DFT results

indium(II) telluride (InTe) (I4/mcm, #140), yttrium dopant on an indium site (4-fold site), on 1 of 16 sublattice sites by PBEsol → unit cell dimension a 8.291 Å, c-axis length 7.128 Å, average of the 4 shortest interatomic distances from the doping site 2.938 Å, change in cell volume per atom 0.364 %
Co₂AuSn₄ (R3̄m, #166) by r²SCAN → unit cell dimension a 4.159 Å, c-axis length 27.07 Å
SrAg₅In (I4̄m2, #119) by r²SCAN → unit cell dimension a 7.270 Å, c-axis length 5.558 Å, density ρ 8.386 g/cm^3, mean NN distance 2.840 Å, separation of the closest pair of atoms 2.779 Å
In₃AlP₂As₂ (C2, #5) by r²SCAN → unit cell dimension a 13.13 Å, unit-cell parameter b 5.898 Å, c-axis length 5.896 Å
LaCo₃CuC (P6/mmm, #191), germanium dopant on a carbon site, on 1 of 6 sublattice sites by r²SCAN → unit cell dimension a 5.180 Å, c-axis length 6.736 Å, average of the 6 shortest interatomic distances from the doping site 2.214 Å, change in cell volume per atom 4.124 %
lanthanum monosilicate (La₂SiO₅) (P2₁/c, #14), calcium dopant on a lanthanum site (8-fold site), on 1 of 8 sublattice sites by HSE06 → unit cell dimension a 9.166 Å, unit-cell parameter b 7.828 Å, c-axis length 6.937 Å, average of the 8 shortest interatomic distances from the doping site 2.510 Å, change in cell volume per atom -0.016 %
V₃W₅ (Im3̄m, #229) by r²SCAN → unit cell dimension a 6.191 Å
paramelaconite (Cu₄O₃), molybdenum dopant on a copper site (2-fold site), on 1 of 16 sublattice sites by r²SCAN → unit cell dimension a 5.841 Å, c-axis length 9.929 Å, average of the 2 shortest interatomic distances from the doping site 1.969 Å, change in cell volume per atom 2.165 %
TiIrCo₆ (P4/mmm, #123), silver dopant on an iridium site, on 1 of 4 sublattice sites by PBEsol → unit cell dimension a 3.538 Å, c-axis length 7.184 Å, average of the 12 shortest interatomic distances from the doping site 2.547 Å, change in cell volume per atom 1.790 %
copper(II) metasilicate (CuSiO₃) (P2₁/m, #11), nickel dopant on a copper site, on 1 of 6 sublattice sites by r2SCAN+rVV10 (remark: not the ground state; doubtful: the run may have ended in a false, metastable or unconverged electronic or spin state) → unit cell dimension a 2.828 Å, unit-cell parameter b 8.523 Å, c-axis length 4.641 Å, average of the 4 shortest interatomic distances from the doping site 1.863 Å, change in cell volume per atom 0.136 %
thortveitite (Sc2Si2O7) (C2/m), La substituting for Sc, 1 in 6 by HSE06 → unit cell dimension a 6.629 Å, unit-cell parameter b 8.626 Å, c-axis length 4.671 Å, average of the 6 shortest interatomic distances from the doping site 2.448 Å, change in cell volume per atom 2.928 %
Y3Bi2S (P-3m1), Mo substituting for Bi, 1 in 8 by r²SCAN → unit cell dimension a 4.310 Å, c-axis length 10.40 Å, average of the 6 shortest interatomic distances from the doping site 2.830 Å, change in cell volume per atom 0.109 %
pseudobrookite-type magnesium dititanate, selenium dopant on a magnesium site, on 1 of 6 sublattice sites by r²SCAN → unit cell dimension a 3.737 Å, unit-cell parameter b 9.810 Å, c-axis length 10.06 Å, average of the 6 shortest interatomic distances from the doping site 2.484 Å, change in cell volume per atom 1.580 %
Cs₂Sb₂Al₂O₇ (P3̄m1, #164), rubidium dopant on a cesium site, on 1 of 6 sublattice sites by r²SCAN → unit cell dimension a 5.719 Å, c-axis length 8.882 Å, average of the 19 shortest interatomic distances from the doping site 3.528 Å, change in cell volume per atom -1.029 %
scheelite-type calcium molybdenum oxide, lutetium dopant on a molybdenum site, on 1 of 8 sublattice sites by PBEsol → unit cell dimension a 5.242 Å, c-axis length 11.29 Å, average of the 4 shortest interatomic distances from the doping site 2.075 Å, change in cell volume per atom 1.285 %
HfZr₂Zn₃ (P4/mmm, #123) by r²SCAN → unit cell dimension a 3.305 Å, c-axis length 9.943 Å, density ρ 8.517 g/cm^3, mean NN distance 2.854 Å, separation of the closest pair of atoms 2.835 Å
Ti₂ZnGa (P4/mmm, #123) by r²SCAN → unit cell dimension a 4.002 Å, c-axis length 3.823 Å
1T'-tantalum(IV) telluride (C2/m, #12), selenium dopant on a tellurium site (site 3 of 3), on 1 of 18 sublattice sites by r2SCAN+D3(BJ) → unit cell dimension a 14.74 Å, unit-cell parameter b 3.644 Å, c-axis length 9.452 Å, average of the 3 shortest interatomic distances from the doping site 2.591 Å, change in cell volume per atom -0.960 %
GeS2 (P42/nmc), Pb substituting for Ge, 1 in 18 by r2SCAN+D3(BJ) → unit cell dimension a 3.497 Å, c-axis length 11.03 Å, average of the 4 shortest interatomic distances from the doping site 2.490 Å, change in cell volume per atom 1.393 %
BaAgPb6 (P4/mmm) by r²SCAN → unit cell dimension a 5.040 Å, c-axis length 10.59 Å, density ρ 9.186 g/cm^3, mean NN distance 3.189 Å, average distance from Ag to its 8 nearest neighbors 3.062 Å
CuAl2-type Ta₂Ni, gold dopant on a nickel site, on 1 of 8 sublattice sites by r²SCAN → unit cell dimension a 6.242 Å, c-axis length 4.866 Å, average of the 10 shortest interatomic distances from the doping site 2.678 Å, change in cell volume per atom 2.220 %
Ti2AlC MAX phase (P63/mmc), Au substituting for Al, 1 in 8 by r²SCAN → unit cell dimension a 3.051 Å, c-axis length 13.77 Å, average of the 12 shortest interatomic distances from the doping site 2.974 Å, change in cell volume per atom 0.106 %
SiN₂ (Pa3̄, #205), arsenic dopant on a nitrogen site, on 1 of 16 sublattice sites by HSE06 → unit cell dimension a 4.545 Å, mean distance between the dopant and the closest atom 1.760 Å, change in cell volume per atom 8.738 %
Li₃SrNb₄O₁₂ (Im3̄, #204), sulfur dopant on an oxygen site, on 1 of 24 sublattice sites by r²SCAN → unit cell dimension a 7.747 Å, average of the 3 shortest interatomic distances from the doping site 2.342 Å, change in cell volume per atom 3.914 %
Cd₅Zn₂Te₇ (R3m, #160) by r²SCAN → unit cell dimension a 4.541 Å, c-axis length 78.34 Å
chalcopyrite magnesium silicon diphosphide, silver dopant on a magnesium site, on 1 of 10 sublattice sites by r²SCAN → unit cell dimension a 5.733 Å, c-axis length 10.10 Å, average of the 4 shortest interatomic distances from the doping site 2.509 Å, change in cell volume per atom -0.487 %
Pt₃Al (P4/mbm, #127) by PBEsol → unit cell dimension a 5.446 Å, c-axis length 7.855 Å; vs lab value: a = 5.465, c = 7.804 Å (GaPt3 type, powder XRD with LaB6 standard)
tantalum metal (Ta) (Im3̄m, #229) by r²SCAN → unit cell dimension a 3.305 Å, density ρ 16.65 g/cm^3, mean NN distance 2.862 Å, separation of the closest pair of atoms 2.862 Å; vs lab value: a = 3.303 Å (293 K, X-ray diffraction), density 16.6 g/cm³ (cubic)
In₂Bi₂Se₅ (P3̄m1, #164), lead dopant on an indium site, on 1 of 14 sublattice sites by rVV10 → unit cell dimension a 4.245 Å, c-axis length 16.66 Å, change in cell volume per atom 1.371 %
Ti₄NbN₄ (I4/m, #87) by r²SCAN → unit cell dimension a 6.707 Å, c-axis length 4.264 Å, density ρ 5.894 g/cm^3, mean NN distance 2.077 Å, separation of the closest pair of atoms 2.066 Å
Ti₂Te₃ (R3̄, #148), phosphorus dopant on a tellurium site, on 1 of 18 sublattice sites by r²SCAN → unit cell dimension a 6.757 Å, c-axis length 18.95 Å, average of the 4 shortest interatomic distances from the doping site 2.469 Å, change in cell volume per atom -1.363 %
Ti₂Pt₂GaSb (I4̄2d, #122) by r²SCAN → unit cell dimension a 6.087 Å, c-axis length 12.15 Å, density ρ 9.995 g/cm^3, mean NN distance 2.585 Å, separation of the closest pair of atoms 2.561 Å